{"compound": "PdSTe", "space_group": "P2_12_12_1", "method": "DFT (PBEsol)", "ΔEf [eV/atom]": -0.29}
{"compound": "Pb2Cd2S3Se", "space_group": "R3m", "method": "r2SCAN meta-GGA", "volume per atom [Å³/atom]": 24.0}
{"compound": "Al2MnPd", "space_group": "P4/mmm", "method": "MACE-MPA-0 (machine-learned potential)", "remark": "doubtful: it relaxed to a cell whose proportions differ from the given one's by over 8%", "ΔEf [eV/atom]": -0.58}
{"compound": "Co8Cu2NbTa", "space_group": "P-4m2", "system": "superlattice period 1 + 1", "method": "MACE-MPA-0 (machine-learned potential)", "Hill shear modulus [GPa]": 84.88, "Hill-averaged Young's modulus [GPa]": 225.1, "νH": 0.326, "longitudinal wave velocity of the polycrystalline aggregate [km s⁻¹]": 5.745, "polycrystalline shear wave velocity [km s⁻¹]": 2.918, "Debye characteristic temperature from elastic data [K]": 424.0}
{"compound": "As2Eu4O", "space_group": "I4/mmm", "method": "SevenNet-0 (machine-learned potential)", "ΔEf [eV/atom]": -1.67}
{"compound": "Te2Se", "system": "sheet", "method": "r2SCAN+rVV10", "remark": "doubtful", "E_vac − E_VBM [eV]": 5.81}
{"compound": "ThSnS3", "space_group": "P21/m", "method": "DFT (PBEsol)", "ΔEf [eV/atom]": -1.38}
{"compound": "A-type yttrium sesquioxide", "space_group": "P-3m1", "method": "HSE06 hybrid DFT", "bulk modulus K [GPa]": 152, "expt.": "Y2O3 (Ia-3): bulk modulus = 146 GPa (powder, equation of state)"}
{"compound": "GeMg2N4Si", "space_group": "I-4", "method": "HSE06 hybrid DFT", "volumetric mass density [g/cm³]": 3.852, "average nearest-neighbor distance [Å]": 1.848, "length of lattice vector a [Å]": 4.632, "c lattice constant [Å]": 8.254, "Mg–neighbour distance averaged over the 4 closest atoms [Å]": 2.087}
{"compound": "Rb2Al2BiAsH2", "space_group": "Pc", "system": "2 + 2 superlattice", "method": "r2SCAN+D4", "remark": "doubtful: it includes the strain energy of another functional's geometry", "ΔEf [eV/atom]": -0.43}
{"compound": "Co2TaTi", "space_group": "Pmmm", "system": "superlattice period 3 + 3", "method": "EAM (force field)", "volume per atom [Å³/atom]": 14.2}
{"compound": "AsCo2Te2", "system": "two-dimensional structure, 180°-twisted bilayer, Te-on-Co stacking", "method": "HSE06+D3(BJ)", "density of states within about 0.2 eV of the Fermi energy [states/eV per atom]": 0.165}